Computed values

Within r2SCAN+D4, SrCa2Cu2 in P4/mbm is found to have a density of states N(E) averaged over approximately E<sub>F</sub> ± 0.4 eV of 0.677 states/eV per atom. Within DFT (PBEsol), VMo<sub>6</sub>(0001) in R-3m (18.8 Å thick film) is found to have a density of states N(E) averaged over approximately E<sub>F</sub> ± 0.2 eV of 0.628 states/eV per atom. Within PET-OMat-S (machine-learned potential), MgLaNi<sub>2</sub>Ga<sub>2</sub> in P-3m1 is found to have a compression modulus of 81 GPa. CaPdCuGa(11-20) in R3m (4.3 Å thick film) was studied in r2SCAN meta-GGA, where its density of states N(E) averaged over approximately E<sub>F</sub> ± 0.2 eV equals 0.266 states/eV per atom. Ta<sub>2</sub>TiSi<sub>2</sub>C<sub>5</sub> in P3m1 was studied in r2SCAN meta-GGA, where its lattice parameter a equals 3.239 angstrom and its lattice parameter c equals 13.62 angstrom. Within r2SCAN meta-GGA, a neutral Ti-site vacancy (V<sub>Ti</sub>) (next to 5 C and 1 N) in Ti<sub>2</sub>NbC<sub>2</sub>N in I4mm (30-atom simulation cell) is found to have a density of states N(E) averaged over approximately E<sub>F</sub> ± 0.4 eV of 0.277 states/eV per atom. The (110) surface of In2BiO5 in C2/c (10.0 Å film) was studied in HSEsol+SOC (remark: doubtful: the cells may differ in a second way, such as a distortion that only some of them made, so their differences needn't come from the stated change), where its theoretical band gap E<sub>g</sub> equals 2.2 eV. Y<sub>2</sub>Pd<sub>2</sub>Cu<sub>3</sub>(001) in C2/m (11.8 Å thick film) was studied in DFT (PBEsol), where its work function φ equals 4.2 eV. RbFeSe2 in C2/c was studied in SCAN0, where its theoretical maximum gap around the Fermi energy equals 3.216 eV, its theoretical energy of the lowest unoccupied state relative to the highest occupied state equals 3.216 eV and its maximum local spin moment equals 3.815 Bohr magnetons. When it is measured, the ordered moment is 2.66 μB (powder, for Fe, neutron diffraction). P substituting for Ge (site 2 of 6) in Ge6Si5C in Pm (1 in 12) was studied in DFT-LDA (remark: doubtful: it includes the strain energy of another functional's geometry), where its ΔE<sub>sub</sub> equals -0.2 eV. A neutral Ga-site vacancy (V<sub>Ga</sub>) (site 2 of 2) in In<sub>2</sub>Ga<sub>2</sub>Al<sub>3</sub>P<sub>7</sub> in R3m (42-atom simulation cell) was studied in r2SCAN+D3(BJ)-ATM (remark: doubtful: the moment doesn't fit the electron count, so bands are partly filled on this k-mesh), where its theoretical maximum gap around the Fermi energy equals 0.818 eV and its theoretical energy of the lowest unoccupied state relative to the highest occupied state equals 0.000 eV. Sr<sub>2</sub>Mg<sub>3</sub>CdSb<sub>2</sub>Bi<sub>2</sub> in Cm was studied in PET-OMat-S (machine-learned potential), where its mean atomic volume equals 32 Å3/atom. Within r2SCAN+SOC, a neutral Rh-on-W antisite (site 1 of 2) in WIrRh2 in Amm2 (32-atom cell, from the pure elements) (remark: doubtful: it includes the strain energy of another functional's geometry) is found to have a formation energy of 1.5 eV. Cd<sub>2</sub>Zn<sub>3</sub>STe<sub>4</sub> in R3m was studied in PET-OMAD-S (machine-learned potential), where its mean atomic volume equals 29 Å3/atom. Within WC, the (010) surface of In4AlP2Sb3 in Imm2 (6.6 Å film) (remark: doubtful: it includes the strain energy of another functional's geometry) is found to have a surface energy γ of 0.6 J m⁻². Sn2InSbTe5 in P21 was studied in HSE06 hybrid DFT (remark: doubtful: the k-points may have missed a band edge, or a crossing of bands), where its hole effective mass (harmonic mean over directions) equals 0.401 m_e. An In-for-Ag substitution (In<sub>Ag</sub>) (8-fold site) in Mg<sub>5</sub>Ag<sub>4</sub>Cu in P4/mmm (site fraction 1/16) was studied in vdW-DF-cx (remark: doubtful: it includes the strain energy of another functional's geometry), where its ΔE<sub>sub</sub> equals 0.5 eV. Within r2SCAN+SOC, BaIr<sub>2</sub>GaSn(100) in P4/nmm (4.4 Å thick film) (remark: doubtful) is found to have a work function φ of 2.9 eV. A F-for-B substitution (F<sub>B</sub>) (4-fold site) in magnesium tetraboride (MgB<sub>4</sub>) in Pnma (site fraction 1/32) was studied in r2SCAN+rVV10, where its theoretical maximum gap around the Fermi energy equals 0.388 eV and its theoretical energy of the lowest unoccupied state relative to the highest occupied state equals 0.388 eV. CaAg<sub>2</sub>GeF<sub>8</sub>(010) in Cmmm (7.6 Å thick film) was studied in DFT-LDA, where its VBM depth below vacuum equals 6.6 eV. An Al-for-Zn substitution (Al<sub>Zn</sub>) (7-fold site) in La<sub>2</sub>Zn<sub>6</sub>Ge<sub>3</sub> in P-62m (site fraction 1/18) was studied in HSE06 hybrid DFT, where its ΔE<sub>sub</sub> equals 0.3 eV. Within OFR2, Pb substituting for Pt in fluorite-type PtSn2 in Fm-3m (1 in 8) (remark: doubtful) is found to have a density of states N(E) averaged over approximately E<sub>F</sub> ± 0.4 eV of 0.502 states/eV per atom. Within r2SCAN meta-GGA, a Lu-for-Zr substitution (Lu<sub>Zr</sub>) (site 1 of 4) in Zr<sub>5</sub>Te<sub>6</sub> in P-3m1 (site fraction 1/15) is found to have a ΔE<sub>sub</sub> of -0.3 eV. Co<sub>2</sub>Pd<sub>3</sub>Ni<sub>2</sub>(11-20) in R3m (6.5 Å thick film) was studied in r2SCAN meta-GGA, where its work function φ equals 4.4 eV. Within r2SCAN+D4, Ga<sub>4</sub>BP<sub>4</sub>Sb(11-20) in R3m (5.7 Å thick film) is found to have a theoretical band gap E<sub>g</sub> of 0.0 eV. Within r2SCAN meta-GGA, the (10-10) surface of Fe4Co in P-3m1 (6.3 Å film) (remark: doubtful) is found to have a work function φ of 4.1 eV. A Bi-for-Se substitution (Bi<sub>Se</sub>) (site 2 of 2) in Cd<sub>2</sub>Zn<sub>2</sub>SSe<sub>3</sub> in Amm2 (site fraction 1/12) was studied in DFT-LDA (remark: doubtful: it includes the strain energy of another functional's geometry), where its ΔE<sub>sub</sub> equals 2.6 eV. Within mTASK, CaIn<sub>2</sub>Ga<sub>2</sub>(100) in I4/mmm (4.6 Å thick film) (remark: doubtful) is found to have a density of states N(E) averaged over approximately E<sub>F</sub> ± 0.2 eV of 0.419 states/eV per atom. Within r2SCAN meta-GGA, a neutral Sc-on-Y antisite in YSc2Cu in Cmcm (32-atom cell, from the pure elements) is found to have a formation energy of 0.2 eV. A N-for-C substitution (N<sub>C</sub>) (site 4 of 4) in Ta<sub>7</sub>NbC<sub>4</sub> in P3m1 (site fraction 1/16) was studied in SOGGA (remark: doubtful: it includes the strain energy of another functional's geometry), where its ΔE<sub>sub</sub> equals -1.1 eV. Within r2SCAN0, Ga substituting for Al in Ca3Al2As4 in C2/c (1 in 8) is found to have a theoretical maximum gap around the Fermi energy of 2.561 eV and a theoretical energy of the lowest unoccupied state relative to the highest occupied state of 2.561 eV. Within r2SCAN+D3(BJ), ZrTiTeSe2S in P2/m is found to have a mass density of 5.197 g cm⁻³, a mean distance to the closest neighbouring atom of 2.565 angstrom, a lattice parameter a of 6.383 angstrom, a b-axis lattice constant of 3.655 angstrom, a lattice parameter c of 12.52 angstrom and a conventional unit-cell parameter β of 92.13 °.